Computed values

In the lab, AlAs (F-43m) shows a smallest direct gap of 3.14 eV (zincblende, 300 K, transmission). When AlAs (aluminium arsenide) is calculated with r2SCAN, the theoretical minimum direct band gap is 2.631 eV. We ran PBE on trigonal CoZnOS (P3m1, No. 156) (+2.4% biaxial strain in the (0001) plane, other dimensions held) and found that its mean density of states in a window of roughly ±0.2 eV centred on EF is 0.187 states/eV per atom, its Fermi velocity averaged over the Fermi surface is 1.361 10⁵ m/s, its spin polarisation of the electronic states near the Fermi level is -88.95 % and its largest single-site spin moment (m_max) is 2.606 μB. When HfZrCl8 (P2) is calculated with PET-OMat-S+D3(BJ) (machine-learned potential), the atomic volume is 28 Å³ per atom. As measured, MgGeO3 (R-3) has a density of 4.97 g/cm³ (ilmenite) and a = 4.932, c = 13.723 Å (ilmenite, 40 K, X-ray powder diffraction). When ilmenite-type magnesium metagermanate (R-3, No. 148) is calculated with PBE, the ρ_calc is 4.777 g/cm^3, the mean nearest-neighbour (NN) spacing is 1.920 angstrom, the unit-cell edge length a is 5.010 angstrom, the unit-cell parameter c is 13.91 angstrom and the average Ge-site bond length (3 nearest neighbors) is 1.890 angstrom. When orthorhombic AgInBi2 (Immm, No. 71) is calculated with PBE, the theoretical energy gap is 0.0 eV. We ran HSE06+D3(BJ) on trigonal Cd6SSe5 (P3m1, No. 156) and found that its theoretical energy gap is 1.5 eV. When orthorhombic GeSb2SeTe3 (Imm2, No. 44) is calculated with PBE, the atomic volume is 32 Å³ per atom. We ran PBE on rhombohedral HfTi4V2N7 (R3m, No. 160) and found that its ρ_calc is 7.002 g/cm^3, its mean nearest-neighbour (NN) spacing is 2.114 angstrom, its unit-cell edge length a is 3.015 angstrom, its unit-cell parameter c is 51.50 angstrom and its average Hf-site bond length (6 nearest neighbors) is 2.217 angstrom. When L21 TiZr2Al is calculated with LDA (remark: not the ground state), the theoretical energy gap is 0.0 eV. When monoclinic In3TeSeS (Cm, No. 8) (+1% biaxial strain in the (100) plane) is calculated with PBE+D3(BJ), the maximum first-shell bond length around sulfur is 2.591 angstrom and the out-of-plane strain ε⊥ for the (100) orientation is -0.521 %. In the lab, unstrained Cr2O3 (R-3c) shows a band gap of 3.3 eV (crystalline). When eskolaite (chromic oxide) (-2.25% uniaxial strain along [0001], other dimensions held) is calculated with PBEsol, the theoretical energy gap is 1.4 eV. We ran GW (G0W0@PBEsol) on Pb2SnTiO6 (Pmm2) (+4.5% shear strain between [100] and [010]) and found that its theoretical energy gap is 3.2 eV. When MgHgF4 (Cmmm) (-1.6% biaxial strain in the (100) plane) is calculated with PBE, the low-frequency dielectric constant is 9. When orthorhombic InGaSeTe (Ima2, No. 46) (+1% biaxial strain in the (001) plane) is calculated with PBEsol, the unit-cell edge length a is 6.517 angstrom, the lattice constant b is 8.218 angstrom, the unit-cell parameter c is 8.051 angstrom, the ρ_calc is 6.025 g/cm^3, the mean nearest-neighbour (NN) spacing is 2.702 angstrom and the min. Ga–1NN distance is 2.448 angstrom. When In2GaSb3 (I-4m2) is calculated with PBE+D3(BJ), the atomic volume is 33 Å³ per atom. We ran HSE06 on CoO (P42/mmc) and found that its net magnetization is 0.2 Bohr magnetons per atom. When orthorhombic CdIn2Se2Te2 (Aem2, No. 39) is calculated with MACE-MPA-0 (machine-learned potential), the bulk elastic modulus is 25 GPa. When monoclinic ordered AlP0.75As0.25 (Cm, No. 8) is calculated with RPBE+D3, the theoretical minimum direct band gap is 1.850 eV. When Li3TaSe2Te2 (Cc) is calculated with PBEsol, the atomic volume is 32 Å³ per atom. We ran PET-OMat-S (machine-learned potential) on trigonal ordered InAs0.5Sb0.5 (P3m1, No. 156) and found that its atomic volume is 33 Å³ per atom. We ran PBEsol on tetragonal RbGaH4 (I-4m2, No. 119) (+3% shear strain between [001] and [110]) and found that its directional harmonic mean hole mass ⟨1/mh*⟩⁻¹ is 0.926 m0, its ΔE vs. the undeformed cell is 0.043 meV atom⁻¹ and its σ_shear is 0.039 GPa. When K2Zn6O7 (P42nm) is measured, the volume is 13.20 Å³/atom (diffraction). When K2Zn6O7 (P42/mnm) is calculated with r2SCAN, the atomic volume is 13 Å³ per atom. When trigonal VMoSe3S (P3m1, No. 156) (at 2 GPa) is calculated with PBE+D3(BJ), the unit-cell edge length a is 3.223 angstrom, the unit-cell parameter c is 12.09 angstrom, the ρ_calc is 6.350 g/cm^3, the mean nearest-neighbour (NN) spacing is 2.449 angstrom, the min. V–1NN distance is 2.455 angstrom and the maximum first-shell bond length around vanadium is 2.458 angstrom. We ran PBEsol on SrAl2HfO6 (R32) and found that its electron effective mass is 0.60 m0.